Ti₄MoC₄ in I4/m; HSEsol+SOC; calculated electronic band gap 0.00 eV
Ti₃Sn in Pmmn; PBEsol; calculated electronic band gap 0.00 eV
(112̄0) SrMgAu₂Ge₂ surface in P3̄m1, 11.1 Å thick layer; HSE06; calculated electronic band gap 0.00 eV
(110) pyrite-type magnesium peroxide surface, 6.8 Å thick layer; PBEsol; calculated electronic band gap 2.51 eV [experiment: MgO2 (Pa-3): optical gap 4.41 eV (nanostructure, UV-Vis absorption)]
Ba2CrF6 in Cmce; HSE06; calculated electronic band gap 4.11 eV
(001) NbIrB₃ surface in Cmcm, 9.5 Å thick layer; r2SCAN; calculated electronic band gap 0.00 eV
(100) MgGaNO surface in Pca2₁, 8.4 Å thick layer; LDA; calculated electronic band gap 1.61 eV
Mg5LaY2 in I4/mmm, (100) surface, 5.3 Å film; HSE06; calculated electronic band gap 0.00 eV